Simulation summary

According to WC, ordered Sn0.25Si0.25Ge0.5 (#160) (remark: doubtful) has an electronic density of states near the Fermi level (within about 0.2 eV) of 0.055 states/eV per atom.
At the LDA (VWN) level, VGeSi (#43) (+1.5% uniaxial strain along [100]) shows an electronic density of states near the Fermi level (within about 0.2 eV) of 0.644 states/eV per atom.
At the WC level, Li2CdPb (P-6m2) shows an electronic density of states near the Fermi level (within about 0.2 eV) of 0.459 states/eV per atom and an avg. Fermi velocity vF of 8.732 10⁵ m/s.
At the WC level, L12 Ni3Pt (Pm-3m) shows an electronic density of states near the Fermi level (within about 0.2 eV) of 1.676 states/eV per atom, a DOS spin polarization near EF of -66.92 % and a maximum atom-resolved spin moment of 0.711 μB.
At the WC level, Co3Pd2MoSi3 (#38) shows an electronic density of states near the Fermi level (within about 0.2 eV) of 0.732 states/eV per atom.
According to DFT-PBEsol, AgIn3 (I4/mmm) has an electronic density of states near the Fermi level (within about 0.2 eV) of 0.410 states/eV per atom and an avg. Fermi velocity vF of 12.77 10⁵ m/s.
According to DFT-PBEsol, beta-iron monoboride (+2% biaxial strain in the (001) plane, other dimensions held) has an electronic density of states near the Fermi level (within about 0.2 eV) of 0.848 states/eV per atom, a DOS spin polarization near EF of -67.64 % and a maximum atom-resolved spin moment of 1.283 μB. As measured, unstrained FeB (Pnma) has an ordered moment of 1.1 μB (for Fe, 4 K, magnetisation).
At the vdW-DF-cx level, Cd3SeTe2 (#5) (+3% biaxial strain in the (001) plane) shows an electronic density of states near the Fermi level (within about 0.2 eV) of 0.015 states/eV per atom.
At the DFT-PBE level, Sn2Al2Sr3 (#71) shows an electronic density of states near the Fermi level (within about 0.2 eV) of 0.311 states/eV per atom.
At the DFT-PBEsol level, ReSnSe4 (#187) shows an electronic density of states near the Fermi level (within about 0.2 eV) of 0.578 states/eV per atom.
According to DFT-PBE, Sc2PBr (#123) has an electronic density of states near the Fermi level (within about 0.2 eV) of 1.169 states/eV per atom and an avg. Fermi velocity vF of 2.701 10⁵ m/s.
According to DFT-PBE, CrTaN2 (#25) (on the lattice of TaWN2) has an electronic density of states near the Fermi level (within about 0.2 eV) of 0.485 states/eV per atom, an avg. Fermi velocity vF of 2.035 10⁵ m/s and a maximum atom-resolved spin moment of 1.020 μB.
According to vdW-DF2, Zn4PbSe5 (#139) (remark: doubtful) has an electronic density of states near the Fermi level (within about 0.2 eV) of 0.200 states/eV per atom.
At the DFT-PBEsol level, ordered Ta0.5Nb0.5C (#187) (-2.4% biaxial strain in the (11-20) plane) shows an electronic density of states near the Fermi level (within about 0.2 eV) of 0.801 states/eV per atom and an avg. Fermi velocity vF of 3.386 10⁵ m/s.
At the MS2 level, VTaTiSi6 (#3) shows an electronic density of states near the Fermi level (within about 0.2 eV) of 0.286 states/eV per atom.
According to r2SCAN+rVV10, Cr2SbTe (#187) (-1.2% biaxial strain in the (0001) plane) has an electronic density of states near the Fermi level (within about 0.2 eV) of 0.291 states/eV per atom, an avg. Fermi velocity vF of 4.438 10⁵ m/s, a DOS spin polarization near EF of 90.65 %, a maximum atom-resolved spin moment of 3.641 μB, a strain-induced change in total energy of 2.572 meV atom⁻¹ and a ⟨σ∥⟩ (tension positive) of -1.518 GPa.